Simulation summary

Within r2SCAN, HfTiC2 in P3m1 is found to have a theoretical energy gap of 0.00 eV. Within HSE06+D3(BJ), PbZnO₂ in P2₁/m, No. 11 is found to have a theoretical energy gap of 2.97 eV. A two-dimensional crystal of ordered W₀.₅Mo₀.₅O₃ in Amm2, No. 38 (layer count 2) was studied in HSE06 (remark: doubtful: so small a gap may close between the k-points), where its theoretical energy gap equals 0.10 eV. Within LDA, the (100) surface of tetragonal ZrOS in P4/nmm (7.2 Å film) is found to have a theoretical energy gap of 1.78 eV. Hf₂TiSiO₈ in I4̄m2, No. 119 was studied in LDA, where its theoretical energy gap equals 3.61 eV. Within LAK, a sheet of Ti2SSe3 is found to have a theoretical energy gap of 0.00 eV. In experiments on PtSe2 (1T bilayer, P-3m1), the band gap is 0.62 eV (few layers, film, 2 layers, scanning tunneling spectroscopy). A two-dimensional crystal of 1T-platinum diselenide (1L nanosheet) was studied in LDA (VWN), where its theoretical energy gap equals 1.29 eV. The (0 1 0) facet of Li₂TaNbO₆ in Amm2, No. 38 (13.1 Å thick layer) was studied in PBE, where its theoretical energy gap equals 3.40 eV. WTaSeTe₃ in Pm, No. 6 was studied in WC, where its theoretical energy gap equals 0.00 eV. Experiment gives Cs2O (R-3m) a band gap of 2.0 eV. Within HSEsol, anti-CdCl2-type cesium oxide is found to have a theoretical energy gap of 1.87 eV. Within optB88-vdW, cesium hexafluorosilicate in Fm3̄m, No. 225 is found to have a theoretical energy gap of 7.18 eV. Measurements on bulk MgSiAs2 (I-42d) find a band gap of 1.83 eV. Within HSEsol, the (1 1 0) facet of chalcopyrite magnesium silicon arsenide in I4̄2d, No. 122 (6.3 Å thick layer) is found to have a theoretical energy gap of 0.97 eV. Within PBEsol, the (112̄0) facet of ordered CdS₀.₂Te₀.₈ in R3m, No. 160 (4.5 Å thick layer) is found to have a theoretical energy gap of 1.98 eV. As measured, BN (P-6m2) has an optical gap of 5.83 eV (film, 1 layer, UV-vis absorption). A two-dimensional crystal of boron nitride in P6̄m2, No. 187 (layer count 3) was studied in HSE06@PBE, where its theoretical energy gap equals 5.77 eV. Within PBE0@PBE, HfZrO4 in Pmmn is found to have a theoretical energy gap of 6.95 eV. Measurements on MgB2 (P6/mmm) find a band gap of 0 eV (a metal, no gap). Within LDA, magnesium diboride in Cmmm, No. 65 is found to have a theoretical energy gap of 0.00 eV. Within HSE06@PBE, Ba₄ZrO₆ in R3̄c, No. 167 (remark: doubtful: the step to a band edge, which was taken from another method's bands, may not hold here) is found to have a theoretical energy gap of 4.70 eV. Within revPBE, the (112̄0) facet of Al₂NP in R3m, No. 160 (7.0 Å thick layer) is found to have a theoretical energy gap of 1.43 eV. In the lab, AlSb (F-43m) shows a band gap of 1.6 eV. Within HSE06@PBE, wurtzite aluminum antimonide is found to have a theoretical energy gap of 1.50 eV. The (0 0 1) facet of rock-salt yttrium arsenide (5.7 Å thick layer) was studied in WC, where its theoretical energy gap equals 0.00 eV. Within PBE, the (1 0 0) facet of CaAgNiP₂ in I4̄m2, No. 119 (8.1 Å thick layer) is found to have a theoretical energy gap of 0.00 eV. When GaAlO3 (alloy, R-3c) is measured, the band gap is 6.45 eV (film, XPS energy-loss onset). GaAlO₃ in Cm, No. 8 was studied in PBEsol, where its theoretical energy gap equals 2.92 eV. Measurements on PbF2 (phase not stated) find a band gap of 5.8 eV (300 K). α-lead fluoride was studied in PBE0@PBE, where its theoretical energy gap equals 6.32 eV. pyrochlore yttrium hafnate in Fd3̄m, No. 227 was studied in HSE06@PBE, where its theoretical energy gap equals 4.97 eV.